DFT (PBE) gives NbVC (P3m1) a computed bandgap of 0.00 eV. DFT (r2SCAN) gives PbGe (F-43m) a computed bandgap of 0.00 eV. DFT (r2SCAN) predicts that Mg2MnB6 (C2/m) has a computed bandgap of 0.00 eV. PBE+D3(BJ) predicts that TiPt3SSe7 (Pm) (+0.8% uniaxial strain along [010]) (remark: doubtful: it relaxed to a cell whose proportions differ from the given one's by over 8%) has a computed bandgap of 0.00 eV. DFT (PBE) gives Sc2AlBN4 (Cm) a computed bandgap of 2.27 eV. rev-vdW-DF2 gives SnGeSi (P3m1) a computed bandgap of 0.00 eV. DFT (PBE) predicts that GaCrP (P-62m) has a computed bandgap of 0.00 eV. PBEsol0 predicts that Bi4AsO4Br (C2/m) has a computed bandgap of 1.18 eV. PBE+U predicts that ScCu2InO4 (P2/m) has a computed bandgap of 1.54 eV. hybrid DFT (HSE06) predicts that LiLu4AlS8 (F-43m) has a computed bandgap of 2.16 eV. DFT (PBE) predicts that ZrO2 (Pca21) has a computed bandgap of 3.84 eV. As measured, ZrO2 (phase not stated) has a band gap of 5.6 eV. DFT (r2SCAN) gives Cs2PtC2 (P-3m1) a computed bandgap of 1.37 eV. DFT (PBE) predicts that GaIn3O6 (Cm) (+2.4% biaxial strain in the (001) plane) has a computed bandgap of 0.92 eV. DFT (PBEsol) predicts that gamma-Nb4N3 (+3% biaxial strain in the (001) plane, other dimensions held) has a computed bandgap of 0.00 eV. As measured, unstrained NbN0.75 (alloy) has a band gap of 0 eV (metallic, no gap). DFT (r2SCAN) predicts that AgLiCuS2 (I-4m2) (at 2 GPa) has a computed bandgap of 0.00 eV. PBE+D3(BJ) gives InGaO3 (R32) a computed bandgap of 1.33 eV. As measured, InGaO3 (β-Ga2O3 type, C2/m) has a band gap of 3.3 eV (approximate). DFT (PBEsol) gives α-aluminium arsenate (+1.5% biaxial strain in the (0001) plane) a computed bandgap of 3.93 eV. HSE06@PBE predicts that Sn2S3Se (Cm) (-1.5% biaxial strain in the (100) plane) has a computed bandgap of 1.62 eV. HSEsol predicts that PbSiBi2 (R3m) (at 2 GPa) has a computed bandgap of 0.00 eV. DFT (PBE) gives MgGa2SiO6 (P-6m2) a computed bandgap of 0.56 eV. DFT (PBEsol) gives LiScSTe (Pmm2) (-3% biaxial strain in the (001) plane, other dimensions held) a computed bandgap of 0.00 eV. DFT (PBEsol) predicts that Ba2TiTaO6 (P4/mmm) (-1% biaxial strain in the (100) plane) has a computed bandgap of 0.00 eV. r2SCAN+D4 gives alpha-quartz SiO2 (P3221) (+1.2% biaxial strain in the (0001) plane) a computed bandgap of 6.57 eV. Measurements on unstrained SiO2 (quartz, P3121) find a band gap of 9.0 eV (approximate). DFT (PBEsol) predicts that TiNbGe2 (Cmmm) (-1.5% biaxial strain in the (001) plane) has a computed bandgap of 0.00 eV. DFT (PBE) gives Ga5AlP6 (P3m1) (-1% uniaxial strain along [1-100]) a computed bandgap of 1.32 eV. HSE06@PBE gives MgCdZnS3 (P3m1) (-1.2% biaxial strain in the (0001) plane) a computed bandgap of 2.56 eV. DFT (PBEsol) predicts that SnSi2 (I-4m2) has a computed bandgap of 0.21 eV. hybrid DFT (HSE06) predicts that BaPbTiSnO6 (P42/mmc) (-2.4% uniaxial strain along [001]) has a computed bandgap of 4.08 eV. DFT (PBEsol) predicts that CuRhAl (P3m1) has a computed bandgap of 0.00 eV. WC predicts that MgZnO2 (P-6m2) (-1.5% biaxial strain in the (10-10) plane) has a computed bandgap of 1.25 eV. In the lab, Mg0.5Zn0.5O (alloy) shows a band gap of 4.5 eV (film). DFT (r2SCAN) predicts that Al2MnAg (P4/mmm) has a computed bandgap of 0.00 eV. HSE06@PBE predicts that CdZnSe2 (R3m) has a computed bandgap of 1.42 eV. As measured, CdZnSe2 (alloy, F-43m) has a band gap of 2.1 eV (experimental value quoted from Adachi's 2009 compilation).